Within GGA-PBEsol, Ir2NbVO8 (space group Pmmm) is found to have a net magnetization of 0.05 Bohr magnetons per atom.
Li4NbCu3O8 (space group C2/m) ((001) biaxial strain, ε = +1.5%) was studied in GGA-PBEsol, where its V/N equals 9.6 A^3/atom.
Within r²SCAN, Al4P3As (space group R3m) (shear strain of +4.5% between the [0001] and [11-20] directions) is found to have an electron effective mass m* of 0.34 mₑ.
HfZr3Se8 (space group P-3m1) was studied in HSE06+D3(BJ)-ATM (remark: doubtful: the step to a band edge, which was taken from another method's bands, may not hold here), where its theoretical band gap equals 0.66 eV.
LiMg3 (space group Fm-3m) was studied in AM05, where its density of states within about 0.2 eV of the Fermi energy equals 0.310 states/eV per atom and its mean carrier speed at the Fermi energy equals 10.38 10⁵ m/s.
AgAu3O2 (space group R-3m) ((0001) in-plane biaxial strain of +1.5%, no out-of-plane cell relaxation) was studied in HSE06@PBE, where its theoretical band gap equals 1.68 eV.
Sr3Fe2O5 (space group Immm) was studied in r²SCAN, where its largest local magnetic moment (spin contribution) equals 3.550 Bohr magnetons. Measurements on it find an ordered moment of 2.76 μB (for Fe, 1.4 K, neutron powder diffraction).
Within revPBE+D3, cuprite (copper(I) oxide) is found to have a theoretical smallest direct gap of 0.437 eV. As measured, Cu2O (Pn-3m) has a band gap of 2.17 eV (cuprite, single crystal, 1.2 K, optical absorption).
Within GGA-PBEsol, RuFeCTe (space group Pmn21) (remark: not the ground state) is found to have a V/N of 14.7 A^3/atom.
Within r²SCAN, CoNi4Si10 (space group I4/m) (shear strain of +3% between the [001] and [100] directions) is found to have a nearest-neighbor distance averaged over all atoms of 2.298 Å, a shortest bond length from Si to its first coordination sphere of 2.288 Å and a longest Si–neighbour distance in the first coordination sphere of 2.341 Å.
Hf2ZrTiN4 (space group P2/m) was studied in GGA-PBEsol, where its E_form equals -1.95 eV atom⁻¹.
Within GFN1-xTB (tight binding), InGa3As4 (space group P-43m) is found to have a V/N of 24.3 A^3/atom.
Within GGA-PBE, a free-standing 2D crystal of GeSnI4 (both in-plane lattice constants changed by +1.5%) is found to have a nearest-neighbor distance averaged over all atoms of 3.089 Å, a thickness d from the bottommost to the topmost atom of 3.582 Å, a shortest bond length from Ge to its first coordination sphere of 3.058 Å and a longest Ge–neighbour distance in the first coordination sphere of 3.071 Å.
face-centered cubic cobalt (alternating spin-up and spin-down (111) planes) was studied in LDA (remark: doubtful: it includes the strain energy of another functional's geometry), where its total energy with respect to the ferromagnetically initialised solution equals 236.6 meV per Co atom.
ZrSi5N8 (space group I-4) ([100] axis strained uniaxially by -1.6%) was studied in GFN1-xTB (tight binding), where its strain energy equals 0.876 meV atom⁻¹ and its longitudinal stress in uniaxial tension (+) or compression (−) equals -1.569 GPa.
LaB2C2 (space group P4/mbm) ((001) biaxial strain, ε = +1%) was studied in GGA-PBE, where its lattice strain perpendicular to the (001) planes equals -0.458 %.
TaMoS2Se2 (space group P3m1) was studied in rev-vdW-DF2, where its V/N equals 20.1 A^3/atom.
tantala (space group Cmmm) was studied in GGA-PBEsol, where its theoretical band gap equals 2.13 eV. In the lab, Ta2O5 (phase not stated) shows a band gap of 4.2 eV (300 K).
Within r²SCAN, cubic perovskite CaNbO3 is found to have an E_form of -2.97 eV atom⁻¹.
Within SevenNet-0 (machine-learned potential), LiAg2O6 (space group P321) (remark: doubtful: it relaxed to a cell whose proportions differ from the given one's by over 8%) is found to have a minimum optical phonon frequency ω_min at the Γ point (imaginary modes negative) of -138.0 cm-1.
aluminium phosphate (space group I-4) was studied in HSE06@PBE, where its theoretical smallest direct gap equals 7.657 eV.
Within LDA, BaPbTi2O6 (space group I4mm) is found to have a mh* (harmonic average over directions) of 0.853 mₑ.
CaAl2ZrO6 (space group P4/mmm) was studied in SevenNet-0 (machine-learned potential), where its G_Hill equals 113.5 GPa, its modulus of elasticity (Hill average) equals 286.4 GPa, its elastic stiffness constant C11 equals 359.2 GPa, its elastic stiffness constant C12 equals 126.7 GPa, its elastic stiffness constant C13 equals 121.3 GPa and its elastic stiffness constant C33 equals 344.3 GPa.
Within GGA-PBE, Mg7SiN6 (space group Ibam) ((001) biaxial strain, ε = +0.8%) is found to have a theoretical smallest direct gap of 1.676 eV.
Within revPBE+D3(BJ), Si2GeO6 (space group C2) ((001) biaxial strain, ε = +2.25%) is found to have an electron effective mass m* of 0.57 mₑ.
Within GGA-PBEsol, a free-standing 2D crystal of Ti2S2Se is found to have a work function of 4.69 eV.
Within r²SCAN, Ga2AlPAs2 (space group P3m1) (remark: without LO-TO splitting) is found to have a highest-frequency Γ mode without LO–TO splitting of 416 cm-1.
TiSiO4 (space group Cmmm) (-2.25% biaxial strain in the (010) plane) was studied in PBE+U, where its theoretical smallest direct gap equals 1.449 eV.
SrLuAl4Ge4 (space group P2/m) was studied in GGA-PBE, where its E_form equals -0.35 eV atom⁻¹.
anatase-type tin dioxide (space group I4_1/amd) was studied in vdW-DF, where its theoretical smallest direct gap equals 0.825 eV. Measurements on SnO2 (P42/mnm) find a band gap of 3.5 eV (approximate).
Within GGA-PBE, Cd4Hg2STe5 (space group P3m1) (+2% uniaxial strain along [0001], other dimensions held) is found to have a strain energy of 2.373 meV atom⁻¹ and a longitudinal stress in uniaxial tension (+) or compression (−) of 1.234 GPa.
Within GGA-PBEsol, NiCO3 (space group R-3c) is found to have a volumetric mass density of 4.507 g/cm^3, a nearest-neighbor distance averaged over all atoms of 1.442 Å, an a-axis length of 4.573 Å, a lattice constant c of 14.49 Å and a mean distance d_avg of the 6 nearest atoms from the Ni site of 2.047 Å. In the lab, it shows a density of 4.39 g/cm³ (298 K) and a = 4.602, c = 14.729 Å (calcite structure, powder, 300 K, energy-dispersive XRD).